Computed values

formula, space group, case, method, result, expt.
Hf3TiAl2C2, "P3m1, no. 156", "Zr at the Ti position (Zr_Ti), 1 of 4 replaced", DFT (r2SCAN), lattice parameter a 3.232 Å; c lattice constant 14.22 Å; average distance from the dopant site to its 3 nearest neighbors 2.277 Å; change in average atomic volume 1.324 %, -
Cd4HgSe2Te3, "Imm2, no. 44", -, DFT (r2SCAN), lattice parameter a 4.543 Å; b-axis lattice constant 4.544 Å; c lattice constant 31.64 Å, -
NbTi3O8, Cmmm, "N substituting for O (site 2 of 3), 12.5% N", DFT-PBEsol, lattice parameter a 6.551 Å; b-axis lattice constant 6.609 Å; c lattice constant 5.970 Å; average distance from the dopant site to its 3 nearest neighbors 1.930 Å; change in average atomic volume 0.587 %, -
Mg3ZnO4, "Cmmm, no. 65", -, DFT (r2SCAN), lattice parameter a 5.959 Å; b-axis lattice constant 8.430 Å; c lattice constant 2.985 Å, -
Ge2SbGaTe5, "P3m1, no. 156", "As at the Te position (As_Te) (next to 3 Ga), 5% As-doped", rev-vdW-DF2, lattice parameter a 4.180 Å; c lattice constant 16.75 Å; average distance from the dopant site to its 3 nearest neighbors 2.520 Å; change in average atomic volume -0.777 %, -
orthorhombic NiGe, Pnma, -, DFT (LDA), lattice parameter a 5.245 Å; b-axis lattice constant 3.430 Å; c lattice constant 5.684 Å; mass per unit volume 8.529 g/cc; average nearest-neighbor distance ⟨dNN⟩ 2.302 Å; minimum nearest-neighbour distance 2.302 Å, "a = 5.4, b = 3.45, c = 5.85 Å (powder, X-ray diffraction, on the paper's own axes)"
Al4PAs3, R3m, "Si substituting for Al (site 1 of 4), under +3% of biaxial strain in the (0001) plane ({111} on the underlying cubic axes), 1 in 16", DFT-PBEsol, lattice parameter a 4.097 Å; c lattice constant 38.05 Å; average distance from the dopant site to its 4 nearest neighbors 2.396 Å; change in average atomic volume -0.883 %, -
A15 Ta3Sn, -, "Zr at the Ta position (Zr_Ta), 1 of 24 replaced", DFT-PBE, lattice parameter a 5.334 Å; average distance from the dopant site to its 14 nearest neighbors 3.128 Å; change in average atomic volume 0.717 %, -
Cd2AsI, P3m1, -, PBE+D3(BJ), lattice parameter a 4.502 Å; c lattice constant 7.563 Å; mass per unit volume 5.336 g/cc; average nearest-neighbor distance ⟨dNN⟩ 2.684 Å; mean layer spacing 7.563 Å, -
Sn3Ge3N8, "R3, no. 146", "S at the N position (S_N) (next to 3 Sn), 1 of 16 replaced", DFT-PBEsol, lattice parameter a 10.22 Å; c lattice constant 6.331 Å; average distance from the dopant site to its 3 nearest neighbors 2.385 Å; change in average atomic volume 4.669 %, -
4H-zinc monosulfide, -, -, DFT (r2SCAN), lattice parameter a 3.808 Å; c lattice constant 12.47 Å, "a = 3.82, c = 12.48 Å (4H)"
PbCdI4, "P2/m, no. 10", -, PBE+D3(BJ), lattice parameter a 6.876 Å; b-axis lattice constant 4.358 Å; c lattice constant 7.736 Å; mass per unit volume 5.926 g/cc; average nearest-neighbor distance ⟨dNN⟩ 3.059 Å; lattice angle β of the conventional cell 90.64 degrees, -
gold, -, "Co substitutional (Co_Au), 12.5% Co-doped", DFT-PBEsol, lattice parameter a 4.031 Å; average distance from the dopant site to its 12 nearest neighbors 2.850 Å; change in average atomic volume -3.680 %, -
stishovite (silicon(IV) oxide), -, "N at the O position (N_O), 6.25% N-doped", DFT-PBE, lattice parameter a 4.259 Å; c lattice constant 2.715 Å; average distance from the dopant site to its 3 nearest neighbors 1.823 Å; change in average atomic volume 0.794 %, -
BaFeO3, "Pm-3m, no. 221", -, DFT (LDA), lattice parameter a 3.838 Å; mass per unit volume 7.082 g/cc; average nearest-neighbor distance ⟨dNN⟩ 2.078 Å; average distance from Ba to its 12 nearest neighbors 2.714 Å, "a = 3.97 Å (cubic perovskite, powder); BaFeO3 (perovskite type): density 6.303 g/cm³ (X-ray cell volume)"
Sn3GeO8, Immm, -, DFT (LDA), lattice parameter a 6.226 Å; b-axis lattice constant 6.557 Å; c lattice constant 6.573 Å, -
GaAlP2, R3m, "Se substituting for P (next to 3 Al and 1 Ga), under +4.5% of biaxial strain in the (0001) plane ({111} on the underlying cubic axes), 1 in 14", DFT-PBEsol, lattice parameter a 4.031 Å; c lattice constant 18.42 Å; average distance from the dopant site to its 4 nearest neighbors 2.575 Å; change in average atomic volume -0.425 %, -
MgZnO2, "P3m1, no. 156", "N at the O position (N_O) (next to 3 Mg and 1 Zn), +0.8% equibiaxial strain parallel to (0001), N doping level 5.56%", DFT-PBE, lattice parameter a 3.326 Å; c lattice constant 5.157 Å; average distance from the dopant site to its 4 nearest neighbors 2.031 Å; change in average atomic volume -0.133 %, -
LiInO2, I41/amd, under +1.2% of biaxial strain in the (001) plane, DFT-PBEsol, lattice parameter a 4.391 Å; c lattice constant 9.055 Å, "unstrained LiInO2 (tetragonal, α-LiFeO2 type, I41/amd): a = 4.316, c = 9.347 Å (X-ray diffraction)"
NaLiY2O4, "P21, no. 4", -, DFT-PBEsol, lattice parameter a 6.038 Å; b-axis lattice constant 6.353 Å; c lattice constant 6.060 Å, -
Ti3TaSi8, "Amm2, no. 38", -, DFT-PBE, lattice parameter a 7.190 Å; b-axis lattice constant 3.546 Å; c lattice constant 13.65 Å, -
Cd4S2SeTe, "R3m, no. 160", -, DFT-PBEsol, lattice parameter a 4.280 Å; c lattice constant 42.12 Å, -
aluminum orthotantalate, "I41md, no. 109", "Zr at the Ta position (Zr_Ta), 1 of 6 replaced", DFT (r2SCAN), lattice parameter a 6.490 Å; c lattice constant 5.952 Å; average distance from the dopant site to its 6 nearest neighbors 2.076 Å; change in average atomic volume 1.156 %, -
indium(II) telluride, "P63/mmc, no. 194", "Pb at the In position (Pb_In), biaxial ε∥ = -1.2% on (0001), doping level 1/16", PBE+D3(BJ), lattice parameter a 4.258 Å; c lattice constant 17.83 Å; average distance from the dopant site to its 4 nearest neighbors 2.988 Å; change in average atomic volume 0.217 %, -
LiBO2, I-42d, -, DFT-PBE, lattice parameter a 4.213 Å; c lattice constant 6.611 Å; mass per unit volume 2.816 g/cc; average nearest-neighbor distance ⟨dNN⟩ 1.613 Å; minimum nearest-neighbour distance 1.495 Å, "a = 4.196, c = 6.511 Å (γ, X-ray diffraction); LiBO2 (phase not stated): density 2.18 g/cm³ (298 K, monoclinic)"
niobium(III) nitride, -, "(11-20)-cut slab, approximately 7 Å thick", DFT-PBEsol, lattice parameter a 2.856 Å; b-axis lattice constant 5.082 Å; average nearest-neighbor distance ⟨dNN⟩ 2.131 Å; vertical distance between the top and bottom atoms 5.687 Å, -
Bi3V3N8, "Pm, no. 6", -, DFT (LDA), lattice parameter a 7.463 Å; b-axis lattice constant 3.292 Å; c lattice constant 8.660 Å, -
tungsten(IV) oxide, -, "(110)-cut slab, approximately 10 Å thick", DFT-PBEsol, lattice parameter a 2.672 Å; b-axis lattice constant 7.005 Å; average nearest-neighbor distance ⟨dNN⟩ 1.941 Å; vertical distance between the top and bottom atoms 9.940 Å, -
diantimony trisulfide, -, "Cd at the Sb position (Cd_Sb) (5-fold site) in a sheet, 25% Cd-doped", DFT-PBE, lattice parameter a 3.774 Å; b-axis lattice constant 10.48 Å; vertical distance between the top and bottom atoms 5.212 Å; average distance from the dopant site to its 5 nearest neighbors 2.678 Å; areal strain based on area per atom -7.120 %, -
Sr2HfRuO6, "I4/m, no. 87", "Na at the Sr position (Na_Sr), 1 of 6 replaced", DFT-PBEsol, lattice parameter a 5.601 Å; c lattice constant 8.025 Å; average distance from the dopant site to its 12 nearest neighbors 2.840 Å; change in average atomic volume -0.802 %, -
Cu2O, Pn-3m, "N substituting for O, 1 in 8", DFT (LDA), lattice parameter a 4.176 Å; average distance from the dopant site to its 4 nearest neighbors 1.775 Å; change in average atomic volume -0.383 %, -
epsilon-titanium(II) oxide, -, -, DFT (LDA), lattice parameter a 4.923 Å; c lattice constant 2.812 Å; mass per unit volume 5.391 g/cc; average nearest-neighbor distance ⟨dNN⟩ 1.985 Å; minimum nearest-neighbour distance 1.945 Å, "a = 4.994, c = 2.877 Å (single crystal, X-ray diffraction); TiO (Fm-3m): density 4.96 g/cm³ (14% vacancies on both cation and anion sites)"